Calculated properties

CuAu-ordered Ga2PAs by BLYP → calculated maximum gap around the Fermi energy 0.208 eV, calculated gap between the highest occupied and lowest unoccupied levels 0.208 eV [experiment: GaP0.5As0.5 (alloy, F-43m): band gap = 2.05 eV]
rutile ruthenium oxide(100) surface, slab thickness = 4.5 Å by DFT (PBE) → average DOS within approximately ±0.2 eV of the Fermi level 0.903 states/eV per atom
Li3Mg3Hg2 (P-6m2), Al_{Hg} (site 2 of 2), on 1 of 6 sublattice sites by DFT (PBE) (remark: doubtful) → average DOS within approximately ±0.4 eV of the Fermi level 0.334 states/eV per atom
Hf4ZrCN4 (Cm), neutral v_{N} (site 3 of 4), 30-site supercell, all Δμ = 0 relative to the elemental phases by DFT (PBE) (remark: doubtful: it includes the strain energy of another functional's geometry) → defect formation enthalpy ΔHf 3.56 eV
W3Ge2Si4(001) surface (C2/m), slab thickness = 13.5 Å by rSCAN → E_vac − EF 4.14 eV
ScInAlN3(010) surface (Imm2), slab thickness = 6.7 Å by WC → calculated smallest valence-to-conduction band gap at the same k-point 1.514 eV
ZnGeCl6, neutral v_{Zn} in a sheet, simulation box of 32 atoms by DFT (PBE) → thickness excluding van der Waals radii 2.742 angstrom, average outward relaxation of the first-neighbor shell around the defect 0.044 angstrom, largest atomic shift in the host crystal 0.080 angstrom
germanium (Ge) (P-3m1), neutral Ge_{i}, (0001) biaxial strain ε = +1.5%, 36-atom cell, relative to the pure elements by DFT (PBE) (remark: doubtful: it includes the strain energy of another functional's geometry) → defect formation enthalpy ΔHf 2.54 eV
Sn2SSe(11-20) surface (R-3m), slab thickness = 6.3 Å by DFT (PBE) → avg. NN distance rNN 2.809 angstrom, film thickness (nucleus to nucleus) 4.041 angstrom, closest atom–atom distance 2.700 angstrom
B8 magnesium telluride(10-10) surface, slab thickness = 18.1 Å by PBE+D4 → calculated energy band gap 1.14 eV [experiment: bulk MgTe (phase not stated): band gap = 3.49 eV]
tungsten disulphide (WS2) (P6_3/mmc), neutral v_{S}, 24-site supercell, μ_S at the S-rich limit by DFT-LDA (remark: doubtful: it includes the strain energy of another functional's geometry) → defect formation enthalpy ΔHf 3.61 eV
iron diarsenide (FeAs2) (Pnnm), (010) facet, slab thickness = 18.0 Å by MS2 (remark: doubtful) → ionization potential 5.23 eV
AlFeP2S6, ultrathin sheet by DFT (PBEsol) (remark: doubtful: the cell and its end members may not have kept one structure) → ΔE_mix vs. isostructural 2D FePS3 and 2D AlPS3 -52.90 meV atom⁻¹
rutile stannic oxide(100) surface (P4_2/mnm), slab thickness = 11.9 Å by revPBE → calculated energy band gap 1.41 eV [experiment: bulk SnO2 (P42/mnm): band gap = 3.6 eV (300 K, optical)]
hafnium titanate (HfTiO4) (P-42_1m), (001) facet, slab thickness = 6.2 Å by DFT (PBE) → ionization potential 7.25 eV
natrotantite (Na2Ta4O11), Ag_{Na}, on 1 of 4 sublattice sites by r2SCAN meta-GGA → cell parameter a 6.222 angstrom, lattice constant c 36.80 angstrom, mean distance between the dopant and its 7 nearest neighbours 2.644 angstrom, change in cell volume per atom 0.185 %
Heusler ScCu2In(110) surface (Fm-3m), slab thickness = 6.7 Å by DFT (PBE) → E_vac − EF 4.07 eV
PdSbSe(001) surface (P2_13), slab thickness = 6.3 Å by DFT (PBE) → electron affinity 4.65 eV
Mg2InGa3O8 (R-3m), neutral v_{O} (next to 2 Ga, 1 In and 1 Mg), simulation box of 28 atoms by DFT (PBEsol) → average outward relaxation of the first-neighbor shell around the defect -0.035 angstrom, largest atomic shift in the host crystal 0.386 angstrom
Li4AgF5 (R-3m) by DFT (PBE) → cell parameter a 2.928 angstrom, lattice constant c 38.77 angstrom
PtPdTe2Se2 (P3m1), neutral v_{Te} (site 4 of 4), 36-site supercell, all Δμ = 0 relative to the elemental phases by PET-OMat-S (machine-learned potential) → defect formation enthalpy ΔHf 0.98 eV
LiCuO (I4/mmm) by DFT (PBEsol) → atomic volume 11.2 A^3/atom [experiment: volume = 11.50 Å³/atom (diffraction)]
Ga3P2As (Cm), neutral v_{Ga} (site 4 of 6), 36-site supercell, all Δμ = 0 relative to the elemental phases by r2SCAN meta-GGA (remark: doubtful) → defect formation enthalpy ΔHf 3.98 eV
alpha-titanium(10-10) surface, slab thickness = 10.1 Å by DFT (PBEsol) → average DOS within approximately ±0.2 eV of the Fermi level 1.605 states/eV per atom
CdZnSe2 (Pmc2_1) by DFT (PBEsol) → atomic volume 25.0 A^3/atom
CdCl2-type NiI2 (R-3m), sheet, 4 layers by PBE+D3(BJ) (remark: not the ground state) → ionization potential 5.08 eV
anatase-type zirconium oxide, neutral v_{Zr}, 30-site supercell, μ_Zr at the Zr-rich limit by PET-OMat-S (machine-learned potential) → defect formation enthalpy ΔHf 17.24 eV
La3ScGe3(11-20) surface (P-6m2), slab thickness = 4.7 Å by DFT (PBE) → average DOS within approximately ±0.2 eV of the Fermi level 0.756 states/eV per atom
C49 zirconium disilicide(001) surface, slab thickness = 7.4 Å by DFT (PBE) → E_vac − EF 4.29 eV [experiment: ZrSi2 (Cmcm): work function = 3.95 eV]
Na3AgIn2 (Fd-3m) by r2SCAN meta-GGA → average DOS within approximately ±0.4 eV of the Fermi level 0.330 states/eV per atom
CoNiSi4 (R-3m), As_{Si} (10-fold site), on 1 of 16 sublattice sites by DFT (PBEsol) → average DOS within approximately ±0.4 eV of the Fermi level 0.207 states/eV per atom
MoSeTe (R3m), ultrathin sheet, 1-layer by HSE06@PBE (remark: doubtful) → ionization potential 4.88 eV